Computed values

- Cr3Si-type triniobium aluminide: r²SCAN ΔEf -0.2 eV per atom; vs experimental value: formation enthalpy -77 kJ/mol (powder, 298 K, Knudsen effusion vapour pressure)
- B6 Os8 Y3 [Fmmm]: GGA-PBE ΔEf -0.4 eV per atom
- K1 Na1 O3 Sn2 [P1]: GGA-PBEsol ΔEf -1.4 eV per atom
- Sb3 Ti1 Zr2 [R3̄m]: r2SCAN+rVV10 ΔEf -0.7 eV per atom
- kotulskite (palladium monotelluride) [P6₃/mmc]: rev-vdW-DF2 ΔEf -0.3 eV per atom; vs experimental value: formation enthalpy -37.7 kJ/mol (kotulskite, 298.15 K)
- SmZrF7 [P21/c]: r²SCAN ΔEf -4.2 eV per atom
- RbAsTe2 [R-3m]: r²SCAN ΔEf -0.5 eV per atom
- Br2 Cd1 H12 Sr6 [P3̄]: r²SCAN ΔEf -0.8 eV per atom
- Cs1 Lu1 S2 [P6₃/mmc]: r²SCAN ΔEf -2.1 eV per atom
- B2 C1 Pd2 Th1 [I4/mmm]: r²SCAN ΔEf -0.5 eV per atom
- Bi1 O2 Tl1 [C2/c]: r2SCAN+rVV10 ΔEf -1.1 eV per atom
- molybdenum ditelluride [R3m]: HSE06+D3 ΔEf -0.3 eV per atom; vs experimental value: MoTe2 (P21/m): formation enthalpy -84 kJ/mol, or -0.2902 eV/atom (powder, 298.15 K, quoted from O'Hare and Hope)
- LiMgAg [I4mm]: GGA-PBEsol ΔEf -0.2 eV per atom
- LaCoC2 [Amm2]: r²SCAN ΔEf -0.3 eV per atom
- BaSi6ON8 [Imm2]: r²SCAN ΔEf -1.5 eV per atom
- Cd1 Cu1 Li1 S2 [P3m1]: r²SCAN ΔEf -0.8 eV per atom
- Ba2 Bi1 O6 Pa1 [P2₁/c]: HSE ΔEf -2.8 eV per atom
- SrRh3As [P4mm]: GGA-PBE ΔEf -0.4 eV per atom
- B2 Mo2 W1 [P4/mbm]: r²SCAN ΔEf -0.4 eV per atom
- Co9 Li3 O18 Y2 [C2/m]: r²SCAN ΔEf -1.9 eV per atom
- orthorhombic palladium disulfide: r2SCAN+rVV10 ΔEf -0.3 eV per atom; vs experimental value: formation enthalpy -78.21 kJ/mol (298 K, experimental value quoted from the compilation of Kubaschewski et al.)
- Cd1 Ge4 Rb2 [Imm2]: r2SCAN+rVV10 ΔEf -0.1 eV per atom
- LaMgZn [P-62m]: r²SCAN ΔEf -0.3 eV per atom
- beta-PdZn [P4/mmm]: r²SCAN ΔEf -0.6 eV per atom